Computed values

formula; symmetry; case; method; remark; result; experiment
trigonal HfZr2CN2; P-3m1; silicon at the carbon position (Si_C), 1 of 4 replaced; GGA-PBEsol; -; mean density of states in a window of roughly ±0.4 eV centred on EF 0.303 states/eV per atom; -
trigonal Ti2W3CN4; P3m1; -; optB88-vdW; -; mean density of states in a window of roughly ±0.4 eV centred on EF 0.374 states/eV per atom; -
α-Ti; P6_3/mmc; -; r²SCAN; -; mean density of states in a window of roughly ±0.4 eV centred on EF 1.068 states/eV per atom; -
tetragonal TaSiAs; P4/nmm; neutral interstitial arsenic (As_i), 24-atom host supercell; GGA-PBEsol; -; mean density of states in a window of roughly ±0.4 eV centred on EF 0.336 states/eV per atom; -
tetragonal CuO; P4_2/mmc; lithium at the copper position (Li_Cu), 1 of 16 replaced; GGA-PBE; -; mean density of states in a window of roughly ±0.4 eV centred on EF 0.541 states/eV per atom; -
B2 YZn; Pm-3m; -; LDA; -; mean density of states in a window of roughly ±0.4 eV centred on EF 0.935 states/eV per atom; -
tetragonal Sr2ZrRuO6; I4/m; fluorine at the oxygen position (F_O) (6-fold site), 16.7% F doping; GGA-PBEsol; -; "mean density of states in a window of roughly ±0.4 eV centred on EF 0.373 states/eV per atom; near-EF spin polarization -53.31 %; M_tot per cell 0.999 Bohr magnetons; maximum local spin moment 0.553 Bohr magnetons"; -
trigonal Hf2TiNb3N6; P3m1; -; GGA-PBE; -; mean density of states in a window of roughly ±0.4 eV centred on EF 0.326 states/eV per atom; -
trigonal ordered W0.25Mo0.75N; P-3m1; neutral tungsten vacancy defect (v_W), 32-atom host supercell; r²SCAN; doubtful: the average over energy may be far from the value at the Fermi level itself, and can even change the other way; mean density of states in a window of roughly ±0.4 eV centred on EF 0.374 states/eV per atom; -
spinel ZnFe2O4; -; -; PW91; not the ground state; "mean density of states in a window of roughly ±0.4 eV centred on EF 0.610 states/eV per atom; near-EF spin polarization 0.63 %; maximum local spin moment 3.904 Bohr magnetons"; ordered moment 3 μB (single crystal, for Fe, 6 K, single-crystal neutron diffraction)
rock-salt ThN; Fm-3m; -; AM05; -; mean density of states in a window of roughly ±0.4 eV centred on EF 0.464 states/eV per atom; -
TlIn; R-3m; Cd substituting for Tl, 12.5% Cd; LDA; -; mean density of states in a window of roughly ±0.4 eV centred on EF 0.407 states/eV per atom; -